DFT results

| Crystal | Symmetry | Case | Method | Remark | Result | measured |
|---|---|---|---|---|---|---|
| Sn5S2Se8 | C2/m | ultrathin sheet, 1 ML | HSE06+D3 | - | theoretical bandgap energy 1.64 eV | bulk SnS0.4Se1.6 (alloy, P-3m1): band gap = 1.41 eV (300 K, piezoreflectance) |
| GeSi4 | I4_1/amd | (0 0 1) face, H-capped slab of thickness 6.8 Å | HSE06 | - | theoretical bandgap energy 2.35 eV | Si0.8Ge0.2 (alloy, amorphous): optical gap = 1.62 eV (film, hydrogenated (a-Si1-xGex:H), glow discharge) |
| Ba3Au4Cu2 | C2/m | (1 1 0) face, 8.5 Å thick film | r2SCAN | - | E_vac − EF 2.71 eV | - |
| CaLaFe2O6 | R32 | neutral La-on-Ca antisite defect, cell size N_atoms = 40 | PBEsol | - | N(E) within ~0.4 eV of EF 0.441 states/eV per atom; spin polarization near the Fermi level -59.75 %; total spin magnetic moment of the cell 24.8 μB; largest local magnetic moment (spin contribution) 2.569 μB | - |
| Ba2AgSbO6 | I4/m | neutral vacancy on the O sublattice (5-fold site), cell size N_atoms = 50 | HSE06 | - | mean radial shift ⟨Δr⟩ of the defect's first neighbours (negative if inward) 0.077 Å; max. displacement of host atoms 0.432 Å | - |
| In4NP2As | Cm | - | PBEsol | - | lowest optical-branch frequency at the BZ center (negative for an imaginary mode) 48.90 cm-1 | - |
| HfNiSi3 | Cmmm | (1 0 0) face, 7.7 Å thick film | optPBE-vdW | - | N(E) within ~0.2 eV of EF 0.373 states/eV per atom | - |
| Ni2AgCuAl6 | P3m1 | neutral vacancy on the Al sublattice (next to 1 Ag, 6 Al and 4 Ni), cell size N_atoms = 40 | PBEsol | - | N(E) within ~0.4 eV of EF 0.225 states/eV per atom | - |
| Pd6AlSn2 | P-62m | (10-10) face, 12.1 Å thick film | PBEsol | - | theoretical bandgap energy 0.00 eV | - |
| ZrMn2Pd9 | P4/mmm | Pd-site Cd (site 4 of 4), 1 of 18 replaced | PBEsol | - | energy of substitution 0.06 eV | - |
| Ta2W | - | (110) slab, approximately 9 Å thick, {611} in cubic notation, with molybdenum replacing the outermost tungsten | PBEsol | - | mean nearest-neighbor separation 2.641 Å; thickness t measured between outermost atomic centres 8.447 Å; nearest-neighbour distance from a substitution site to the rest of the slab 2.536 Å | - |
| Zr2Sn | P63/mmc | (11-20) surface, 10.0 Å film | LDA | doubtful | N(E) within ~0.2 eV of EF 0.783 states/eV per atom | - |
| VAu3 | Pmmn | vanadium-site Ta, 1 of 8 replaced | r2SCAN | doubtful: it includes the strain energy of another functional's geometry | energy of substitution 0.19 eV | - |
| Sr2GeO4 | P2_1/c | - | MACE-MPA-0+D3(BJ) (machine-learned potential) | - | heat of formation -2.77 eV atom⁻¹ | - |
| In5Ga2AsSb6 | Cm | Ga-site Ge (next to 1 As and 3 Sb), 1 of 6 replaced | PBEsol | doubtful | energy of substitution 0.67 eV | - |
| VTeI | P2_1/m | - | MVS | - | magnetic moment per atom 0.67 μB/atom | - |
| MgZn2S2Se | Imm2 | (010) surface, 11.8 Å film | r2SCAN | - | E_vac − E_CBM 3.48 eV | - |
| ScAu8Ag2 | - | (100) slab, film thickness ~14 Å, plane indexed on the ordered lattice, Li replacing the outermost Ag atoms | r2SCAN | - | E_vac − EF 3.52 eV | - |
| HgZn5Se6 | R3 | neutral Hg-on-Se antisite defect (site 3 of 4), 24-atom supercell, referenced to the pure elements | PBEsol | - | energy of formation 3.61 eV | - |
| beta-LiFePO4 | - | neutral vacancy on the O sublattice (3-fold site), 28-atom supercell, referenced to the pure elements | HSE06 | doubtful: it includes the strain energy of another functional's geometry | energy of formation 4.79 eV | - |
| SrRu2Ge2 | Fddd | (0 0 1) face, 9.7 Å thick film | LDA | - | N(E) within ~0.2 eV of EF 0.570 states/eV per atom | - |
| cubic perovskite CsVF3 | - | neutral H at an interstitial site, cell size N_atoms = 30 | LDA+U | - | total spin magnetic moment of the cell 1 μB; largest local magnetic moment (spin contribution) 2.745 μB | - |
| SrLa2P | R3m | (11-20) surface, 8.1 Å film | r2SCAN | - | E_vac − EF 2.62 eV | - |
| Ba4SSe3 | R-3m | (11-20) face, 4.6 Å thick film | HISS | doubtful: it includes the strain energy of another functional's geometry | surface energy per unit area 0.55 J/m^2 | - |